## Mg3B2O6 in Pnnm
HSE06@PBE results
theoretical largest spacing between adjacent energy levels near the Fermi level: 7.286 eV
theoretical energy gap between occupied and unoccupied states: 7.286 eV

## orthorhombic ordered In<sub>0.25</sub>Ga<sub>0.25</sub>Al<sub>0.5</sub>N in Pmm2, #25, neutral Ga self-interstitial, calculated in a cell of 32 atoms
r2SCAN meta-GGA results
theoretical largest spacing between adjacent energy levels near the Fermi level: 1.291 eV
theoretical energy gap between occupied and unoccupied states: 0.000 eV

## MgSe2O5 in Pbcn
r2SCAN meta-GGA results
theoretical largest spacing between adjacent energy levels near the Fermi level: 3.354 eV
theoretical energy gap between occupied and unoccupied states: 3.354 eV

## SiO$_{2}$ in #182, Li$_{\mathrm{i}}^{0}$ defect, simulation box of 36 atoms
r2SCAN meta-GGA results
theoretical largest spacing between adjacent energy levels near the Fermi level: 5.713 eV
theoretical energy gap between occupied and unoccupied states: 0.000 eV
expt.: undoped SiO2 (amorphous): band gap = 9.1 eV

## defect chalcopyrite Ga$_{2}$HgSe$_{4}$, Se$_{\mathrm{Ga}}^{0}$ defect (site 2 of 2), simulation box of 35 atoms
HSE06@PBE results
theoretical largest spacing between adjacent energy levels near the Fermi level: 0.998 eV
theoretical energy gap between occupied and unoccupied states: 0.998 eV
net spin magnetic moment per cell: 1 μ_B
expt.: undoped Ga2HgSe4 (defect chalcopyrite, I-4): band gap = 1.95 eV (298 K)

## Ti$_{2}$La$_{2}$SiO$_{9}$ in #12, Y$_{\mathrm{La}}$ defect (7-fold site), 1/4 substitution
PBEsol0 results
theoretical largest spacing between adjacent energy levels near the Fermi level: 4.943 eV
theoretical energy gap between occupied and unoccupied states: 4.943 eV

## ScBi2GaO6 in R3, Pb substituting for Bi (site 1 of 2), 1 in 8
DFT (PBEsol) results
theoretical largest spacing between adjacent energy levels near the Fermi level: 2.543 eV
theoretical energy gap between occupied and unoccupied states: 0.166 eV

## MgB2TiO6 in R-3, Zr substituting for Ti, 1 in 4
HSE03 results
theoretical largest spacing between adjacent energy levels near the Fermi level: 4.147 eV
theoretical energy gap between occupied and unoccupied states: 4.147 eV

## sodium gold sulfide Na$_{3}$AuS$_{2}$ in #167, As$_{\mathrm{S}}$ defect, As doping level: 25%
r2SCAN meta-GGA results
theoretical largest spacing between adjacent energy levels near the Fermi level: 1.990 eV
theoretical energy gap between occupied and unoccupied states: 0.000 eV

## GaAlO3 in R-3, N substituting for O, 8.33% N
PBE0@PBE results
remark: doubtful
theoretical largest spacing between adjacent energy levels near the Fermi level: 2.940 eV
expt.: GaAlO3 (alloy, R-3c): band gap = 6.45 eV (film, XPS energy-loss onset)

## GeSi3 in R3m, neutral Si vacancy (site 3 of 6), 32-atom cell
HSE06@PBE results
remark: doubtful: the cell, or its vacuum, may be too small for this result
theoretical largest spacing between adjacent energy levels near the Fermi level: 0.536 eV
theoretical energy gap between occupied and unoccupied states: 0.536 eV

## In6PAs5 in P3m1
PBE0 results
theoretical largest spacing between adjacent energy levels near the Fermi level: 1.214 eV
theoretical energy gap between occupied and unoccupied states: 1.214 eV

## Ca$_{4}$PBiO in #107, P$_{\mathrm{i}}^{0}$ defect, simulation box of 35 atoms
DFT (PBE) results
remark: doubtful: the moment doesn't fit the electron count, so bands are partly filled on this k-mesh
theoretical largest spacing between adjacent energy levels near the Fermi level: 1.133 eV
theoretical energy gap between occupied and unoccupied states: 0.000 eV

## Zn$_{3}$Be$_{2}$S$_{4}$Se in #160, Se$_{\mathrm{S}}^{0}$ defect (site 2 of 4), simulation box of 40 atoms
DFT (PBE) results
theoretical largest spacing between adjacent energy levels near the Fermi level: 2.148 eV
theoretical energy gap between occupied and unoccupied states: 2.148 eV

## wurtzite AlN in P63mc
revPBE results
theoretical largest spacing between adjacent energy levels near the Fermi level: 4.207 eV
theoretical energy gap between occupied and unoccupied states: 4.207 eV
expt.: band gap = 6.0 eV (hexagonal)

## GeSiN$_{2}$O in #4
HSE06@PBE results
theoretical largest spacing between adjacent energy levels near the Fermi level: 5.372 eV
theoretical energy gap between occupied and unoccupied states: 5.372 eV

## W$_{4}$SSe$_{7}$ in #6, P$_{\mathrm{Se}}$ defect (site 2 of 7), 1/14 substitution
r2SCAN+D3(BJ) results
theoretical largest spacing between adjacent energy levels near the Fermi level: 0.653 eV
theoretical energy gap between occupied and unoccupied states: 0.000 eV

## Ba3SrNb2O9 in P-3m1, La substituting for Ba (12-fold site), 1 in 6
DFT (PBEsol) results
remark: doubtful: the moment doesn't fit the electron count, so bands are partly filled on this k-mesh
theoretical largest spacing between adjacent energy levels near the Fermi level: 2.937 eV
theoretical energy gap between occupied and unoccupied states: 0.000 eV

## zinc indium aluminum oxide ZnInAlO$_{4}$ in #160, Vac$_{\mathrm{Zn}}^{0}$ defect, simulation box of 49 atoms
HSE03 results
theoretical largest spacing between adjacent energy levels near the Fermi level: 2.535 eV
theoretical energy gap between occupied and unoccupied states: 0.057 eV
net spin magnetic moment per cell: 2 μ_B
maximum spin magnetic moment on a single atom: 0.445 μ_B

## In3PAsSb in Imm2, neutral In vacancy (next to 2 As and 2 P), 30-atom cell
r2SCAN meta-GGA results
theoretical largest spacing between adjacent energy levels near the Fermi level: 0.242 eV
theoretical energy gap between occupied and unoccupied states: 0.000 eV

## marcasite RuP$_{2}$, Rh$_{\mathrm{Ru}}$ defect, 1/8 substitution
r2SCAN+rVV10 results
theoretical largest spacing between adjacent energy levels near the Fermi level: 0.301 eV
theoretical energy gap between occupied and unoccupied states: 0.000 eV
expt.: undoped RuP2 (Pnnm): optical gap = 0.8 eV (single crystal, 298 K, contains 0.85 wt% Sn from flux, optical absorption edge)

## Al3InPAs3 in Pm, Ga substituting for Al (next to 4 As), 1 in 12
r2SCAN+rVV10 results
theoretical largest spacing between adjacent energy levels near the Fermi level: 1.679 eV
theoretical energy gap between occupied and unoccupied states: 1.679 eV

## vacancy-ordered double perovskite PtCs$_{2}$I$_{6}$, Ga$_{\mathrm{Pt}}$ defect, 1/4 substitution
HSE06 hybrid DFT results
remark: doubtful: the k-mesh, or the interpolation on it, may be too coarse
theoretical largest spacing between adjacent energy levels near the Fermi level: 0.751 eV
net spin magnetic moment per cell: 1 μ_B
maximum spin magnetic moment on a single atom: 0.061 μ_B
expt.: undoped PtCs2I6 (Fm-3m): band gap = 1.3 eV (powder, experimental gap)

## yttrium gallium nitride YGa$_{2}$N$_{3}$ in #156, Al$_{\mathrm{Ga}}$ defect (site 2 of 2), 1/8 substitution
HSE06 hybrid DFT results
theoretical largest spacing between adjacent energy levels near the Fermi level: 2.572 eV
theoretical energy gap between occupied and unoccupied states: 2.572 eV

## trigonal NiZnRb₂Cl₆ in No. 147, Rb-site K, substitution level 1/6
HSE06 hybrid DFT results
theoretical largest spacing between adjacent energy levels near the Fermi level: 3.678 eV
theoretical energy gap between occupied and unoccupied states: 3.678 eV
net spin magnetic moment per cell: 6 μ_B
maximum spin magnetic moment on a single atom: 1.607 μ_B

## MoW$_{3}$S$_{3}$Se$_{5}$ in #156
r2SCAN meta-GGA results
theoretical largest spacing between adjacent energy levels near the Fermi level: 0.622 eV
theoretical energy gap between occupied and unoccupied states: 0.622 eV

## zinc tin oxide Zn$_{2}$Sn$_{3}$O$_{8}$ in #186, Ga$_{\mathrm{Zn}}$ defect (4-fold site), 1/4 substitution
r2SCAN meta-GGA results
theoretical largest spacing between adjacent energy levels near the Fermi level: 1.554 eV
theoretical energy gap between occupied and unoccupied states: 0.000 eV

## MoSSe in P-3m1, Sb substituting for Mo, under -3% of biaxial strain in the (0001) plane (on the ordered crystal's own axes), 1 in 8
optB88-vdW results
theoretical largest spacing between adjacent energy levels near the Fermi level: 0.237 eV
theoretical energy gap between occupied and unoccupied states: 0.000 eV
expt.: MoSSe (P3m1): optical gap = 1.78 eV (film, 1 layer, 0 K, photoluminescence of the neutral exciton)

## LiHS in Pmc21
TPSS results
theoretical largest spacing between adjacent energy levels near the Fermi level: 3.836 eV
theoretical energy gap between occupied and unoccupied states: 3.836 eV

## Ba2NaAgCu2O4 in P-1, neutral Ag-on-Ba antisite, 30-atom cell
DFT (PBE) results
theoretical largest spacing between adjacent energy levels near the Fermi level: 1.436 eV
theoretical energy gap between occupied and unoccupied states: 0.000 eV

## Zn$_{3}$SeTe$_{2}$ in #119
HSE06@PBE results
theoretical largest spacing between adjacent energy levels near the Fermi level: 1.975 eV
theoretical energy gap between occupied and unoccupied states: 1.975 eV

## Pb2SSe in R-3m
HSE06 hybrid DFT results
theoretical largest spacing between adjacent energy levels near the Fermi level: 0.767 eV
theoretical energy gap between occupied and unoccupied states: 0.767 eV
expt.: PbS0.5Se0.5 (alloy, Fm-3m): band gap = 0.33 eV (300 K)